DFT results

Compound & Space group & Case & measured & Method & Remark & Result \\
\hline
C6N4 & P21/c & +1.6% biaxial strain in the (010) plane & - & GLLB-SC & - & theoretical E$_{gap}$ 3.2 eV \\
zirconium iodide (ZrI$_{2}$) & R3m, rhombohedral & - & ZrI2 (P21/m): volume = 31.61 Å³/atom (diffraction) & rev-vdW-DF2 & - & mean atomic volume 31 Å³ per atom \\
Mg3HgS3Se & Amm2 & on the lattice of Cd3HgS3Se & - & PBEsol+U & - & theoretical E$_{gap}$ 1.3 eV \\
BiSbSe3 & P21/m & - & - & PET-MAD-S 1.6 (machine-learned potential) & - & mean atomic volume 31 Å³ per atom \\
Pt$_{3}$SSe$_{2}$Te$_{3}$ & P3m1, trigonal & - & - & HSEsol & - & theoretical E$_{gap}$ 0.0 eV \\
C$_{24}$H$_{12}$B$_{2}$N$_{4}$S$_{4}$ & P$\bar{1}$, triclinic & - & - & rVV10 & - & theoretical E$_{gap}$ 0.6 eV \\
zirconium titanium oxide (ZrTiO$_{4}$) & P$\bar{4}$2$_{1}$m, tetragonal & under uniaxial strain of +1% in the [001] direction & unstrained ZrTiO4 (alloy, Pbcn): band gap = 3.65 eV (diffuse reflectance at room temperature) & DFT-PBEsol & - & theoretical E$_{gap}$ 2.3 eV \\
Pd$_{7}$Al intermetallic & I4/mmm, tetragonal & - & - & EAM (force field) & - & G$_{Hill}$ 45.05 GPa; E$_{VRH}$ 124.1 GPa; C$_{11}$ 205.5 GPa; C$_{12}$ 151.3 GPa; C$_{13}$ 150.9 GPa; C$_{33}$ 202.9 GPa \\
Rb2Pb2PAs & P3m1 & - & - & DFT-PBEsol & - & mass per unit volume 5.703 g/cm3; mean nearest-neighbour distance 2.952 Å; a-axis lattice constant 4.234 Å; unit-cell edge length c 12.96 Å; average distance from the Pb site to its 3 nearest neighbors 2.779 Å \\
MnGeO$_{2}$ & Cmc2$_{1}$, orthorhombic & +2% (010) biaxial strain & - & hybrid DFT (HSE06) & - & theoretical direct gap E$_{g}$,dir 2.679 eV; max. atomic spin moment m$_{s}$ 4.485 μ_B \\
Mg$_{2}$Cd$_{3}$AuCu$_{2}$ intermetallic & C222, orthorhombic & - & - & AM05 & doubtful: it includes the strain energy of another functional's geometry & formation energy -0.1 eV atom⁻¹ \\
VNa$_{2}$S$_{2}$F & C2/m, monoclinic & under +3.38% shear between [010] and [100] & - & hybrid DFT (HSE06) & doubtful: the result may have an error that comes from the set-up or the analysis & max. atomic spin moment m$_{s}$ 1.816 μ_B \\
BaCrPO6 & P312 & - & - & SCAN & - & theoretical E$_{gap}$ 0.6 eV \\
titanium molybdenum tantalum sulfide (TiMo$_{2}$TaS$_{8}$) & P$\bar{6}$m2, hexagonal & - & - & HSE06+D3(BJ) & doubtful: it includes the strain energy of another functional's geometry & formation energy -1.2 eV atom⁻¹ \\
FeRh7 & I4/mmm & - & - & PET-OMat-S (machine-learned potential) & - & C$_{44}$ 189.7 GPa; ν (Hill average) 0.200; v$_{L}$ (polycrystal) 5.798 km/s; transverse acoustic velocity v$_{T}$ in polycrystalline form 3.550 km/s; elastic Debye temperature θ$_{D}$ 488.4 K \\
hafnium niobium oxide (Hf$_{3}$NbO$_{8}$) & P$\bar{4}$m2, tetragonal & -2.25% (001) biaxial strain & - & DFT (r2SCAN) & doubtful & energy difference ΔE with respect to the unstrained lattice 23.00 meV atom⁻¹ \\
BaIr$_{2}$In$_{5}$ intermetallic & Immm, orthorhombic & - & - & DFT-PBEsol & - & N(E) within ~0.2 eV of E$_{F}$ 0.491 states/eV per atom \\
magnesium palladium oxide (MgPd$_{2}$O$_{3}$) & C2/m, monoclinic & - & - & DFT (r2SCAN) & - & mean atomic volume 11 Å³ per atom \\
VSn2Se6 & P-31m & - & - & rVV10 & not the ground state; doubtful & incompressibility 38 GPa \\
In4AlGa5As8Bi2 & C2 & - & - & PET-MAD-S 1.6 (machine-learned potential) & - & mean atomic volume 27 Å³ per atom \\
TiHf$_{3}$C$_{2}$Te$_{2}$ & P$\bar{3}$m1, trigonal & - & - & r2SCAN+rVV10 & - & theoretical E$_{gap}$ 0.0 eV \\
PtCoGeSi & Pmc2$_{1}$, orthorhombic & under +1.8% shear between [001] and [100] & - & hybrid DFT (HSE06) & - & theoretical E$_{gap}$ 0.0 eV \\
iron rhodium oxide (FeRhO$_{4}$) & Imm2, orthorhombic & - & - & MACE-MPA-0 (machine-learned potential) & - & mean atomic volume 11 Å³ per atom \\
Zn$_{3}$Mg$_{3}$Se$_{5}$Te & P3m1, trigonal & - & - & DFT (r2SCAN) & - & mean atomic volume 25 Å³ per atom \\